Relaxed structures from a DFT study of rutile GeO2 (P42/mnm) with Si on 6.25% of the Ge sites (2.2×10²¹ cm⁻³); periodic array of neutral dopants, at the undoped r2SCAN lattice

They can include metastable forms, forms that only their symmetry keeps from distorting, and reference structures, such as a clean host or a free molecule. Many lattices were held, and may come from another functional.

A doped cell (Ge15SiO32), relaxed in r2SCAN on the undoped crystal's lattice:
{"group": "Fmmm", "cell": {"a": 11.48, "b": 12.478, "c": 12.478}, "sites": [["Ge", "4b", 0, 0, 0.5], ["Ge", "8c", 0, 0.25, 0.25], ["Ge", "8f", 0.25, 0.25, 0.25], ["Ge", "8g", 0.2479, 0, 0], ["Ge", "16n", 0.1244, 0, 0.249], ["Ge", "16o", 0.1245, 0.2478, 0], ["O", "8h", 0, 0.1476, 0], ["O", "8h", 0, 0.155, 0.5], ["O", "16k", 0.25, 0.0967, 0.25], ["O", "16m", 0, 0.0973, 0.2513], ["O", "16n", 0.1184, 0, 0.0943], ["O", "16n", 0.1257, 0, 0.403], ["O", "16o", 0.2497, 0.1528, 0.5], ["O", "32p", 0.125, 0.2491, 0.1529], ["Si", "4a", 0, 0, 0]]}
